## Al3PAs2 (space group I-4m2, no. 119), (001) biaxial strain, ε = -2%
GFN1-xTB (tight binding) results
volume: 21.1 A^3/atom

## Pb2Hg2SeTe3 (space group R-3m, no. 166)
hybrid DFT (HSE06) results
computed band gap Eg: 0.00 eV

## nickel germanide (space group Pmmn, no. 59)
DFT (r2SCAN) results
volume: 13.0 A^3/atom
measured: NiGe (Pnma): volume 13.40 Å³/atom (diffraction)

## K2HgF5 (space group P4/mmm, no. 123)
DFT (PBEsol) results
E_f: -1.93 eV atom⁻¹

## Sr2CuGa (space group R3m)
hybrid DFT (HSE06) results
computed band gap Eg: 0.00 eV

## Ti3SiN2 (space group P63/mmc, no. 194)
r2SCAN+SOC results
volume: 11.3 A^3/atom

## rock-salt zirconium monocarbide (space group Fm-3m, no. 225), under biaxial strain of +3% in the (110) plane, other dimensions fixed
DFT (r2SCAN) results
softest optical mode frequency at q = 0 (negative if unstable): 325.8 1/cm

## tetrafluoromethane phase II, at a pressure of 2 GPa
DFT (LDA) results
computed band gap Eg: 9.89 eV

## TiNbGe (space group Pmm2, no. 25)
DFT (r2SCAN) results
volume: 16.6 A^3/atom

## CuMgAs (space group P63mc, no. 186)
DFT (PBEsol) results
remark: without LO-TO splitting
highest-frequency Γ mode without LO–TO splitting: 298 1/cm

## Mg2Ir2Al (space group Immm)
DFT (PBEsol) results
D(E) averaged from about 0.2 eV below to about 0.2 eV above EF: 0.423 states/eV per atom
GH: 54.23 GPa
E_VRH: 142.0 GPa
unscreened plasma energy averaged over polarisation directions: 4.309 eV
direction-averaged ρλ: 16.64 10⁻¹⁶ Ω m²
νH: 0.309

## HfSe (space group F-43m, no. 216)
RPA@r2SCAN results
E_f: -0.35 eV atom⁻¹

## Au2Bi2O2SSe (space group P4mm, no. 99)
DFT (r2SCAN) results
computed band gap Eg: 0.34 eV

## LaCuSb (space group P63/mmc)
AM05 results
volume: 24.0 A^3/atom

## NaIrTe2 (space group P-3m1, no. 164)
MS2 results
E_f: -0.53 eV atom⁻¹

## Pt2B (space group Pnnm, no. 58)
WC results
D(E) averaged from about 0.2 eV below to about 0.2 eV above EF: 0.243 states/eV per atom

## TeN2 (space group Fd-3m)
hybrid DFT (HSE06) results
softest optical mode frequency at q = 0 (negative if unstable): -233.3 1/cm

## SrCaAg2Ga2 (space group P-3m1, no. 164)
DFT (r2SCAN) results
softest optical mode frequency at q = 0 (negative if unstable): 65.63 1/cm

## AlBN2 (space group P-4m2, no. 115), shear strain of +1.5% between the [100] and [001] directions
PBEsol on HSE06 bands + SOC results
mean mobility of electrons over crystal directions at room temperature: 653.7 cm²/Vs
μh (300 K, directional average): 91.01 cm²/Vs

## FeBe3 (space group P4/mmm, no. 123), +0.8% uniaxial strain parallel to [110]
DFT (r2SCAN) results
remark: not the ground state
magnetization M: 0.00 μB per atom

## Ti6Ni4InGa (space group I4/mmm, no. 139)
SOGGA11 results
E_f: -0.33 eV atom⁻¹

## RuPd5 (space group P-62m)
hybrid DFT (HSE06) results
softest optical mode frequency at q = 0 (negative if unstable): -287.7 1/cm

## TaNbAu (space group P4/nmm, no. 129)
DFT (PBEsol) results
volume: 17.3 A^3/atom

## Ta2TiCo9 (space group P-3m1), +1.5% biaxial strain in the (0001) plane
hybrid DFT (HSE06) results
computed band gap Eg: 0.00 eV

## MgSc2Sn (space group P4/mmm, no. 123)
revTPSS results
volume: 21.8 A^3/atom

## pyrite-type lead(IV) oxide
DFT (r2SCAN) results
cell length a: 5.367 angstrom
calculated density: 10.28 g/cm3
⟨dNN⟩: 2.191 angstrom
measured: PbO2 (P42/mnm): density 9.4 g/cm³ (298 K)

## MoPd (space group Pmma, no. 51)
DFT (r2SCAN) results
e-ph coupling constant: 0.506
electron MFP at room temperature: 4.727 nm

## rock-salt scandium mononitride, (110) biaxial strain, ε = -3%
hybrid DFT (HSE06) results
volume: 10.8 A^3/atom
measured: unstrained ScN (Fm-3m): volume 11.46 Å³/atom (diffraction)

## MgZnO2 (space group R-3m, no. 166)
HSE06+BSE results
n_BSE(589 nm): 2.024

## CdHgSTe (space group R3m), -3.6% biaxial strain in the (10-10) plane, other dimensions held
DFT (PBEsol) results
remark: doubtful: two programs disagree under PBEsol
elastic strain energy: 27.44 meV/atom

## LuInTe2 (space group R3m, no. 160)
hybrid DFT (HSE06) results
remark: doubtful: it includes the strain energy of another functional's geometry
E_f: -1.07 eV atom⁻¹

## Rb2PdP2 (space group Cmcm, no. 63)
DFT (r2SCAN) results
static relative permittivity: 10.7